Calculated properties

crystal	symmetry	method	B_0 [GPa]	measured
TiV2C3	P21/m	r²SCAN	302	-
NaLiPdH₆	F-43m	r2SCAN+rVV10	31	-
rutile chromium(IV) oxide	-	r2SCAN+U	244	bulk modulus 235 GPa (powder, high-pressure X-ray diffraction)
Sc₂SCl₂	P-3m1	r2SCAN+rVV10	38	-
BSO₄F	P3	r²SCAN	28	-
Lu3Au3Bi2Sb2	I213	r2SCAN+rVV10	89	-
Sr2LaO3	P-3m1	r2SCAN+rVV10	110	-
AgInSiSe₄	I-4	r2SCAN+rVV10	38	-
Sn₈Si₄TeSe₅S₁₀	P1	r2SCAN+rVV10	21	-
Th₂Pa₂O₉	P-3m1	r²SCAN	204	-
Pb₃Sb₄O₉	R3	r²SCAN	23	-
Na2ZnSiO4	C2221	r²SCAN	78	-
LuPd₂Ag₂	C2/m	r²SCAN	120	-
CdZnAs₄	P2₁/c	r2SCAN+rVV10	57	-
scandium oxide bromide	Pnma	r2SCAN+rVV10	30	-
LiAlSiS₄	I-4	r²SCAN	36	-
ZnGa₄P₄S	Imm2	r2SCAN+rVV10	87	-
Pd3BH	R3c	r²SCAN	158	-
KCuTe	P6₃/mmc	r2SCAN+rVV10	35	-
potassium tetratitanate	P2₁/m	r2SCAN+U	82	-
calcite-type AlBO3	R-3c	r²SCAN	227	bulk modulus 207.2 GPa (synchrotron powder XRD in a diamond anvil cell at room temperature)
FeMoO₃	P-1	r2SCAN+U	153	-
La₃ThSi₈	P6/mmm	r²SCAN	89	-
K₂Ge₂TaNbO₁₀	P-1	r²SCAN	74	-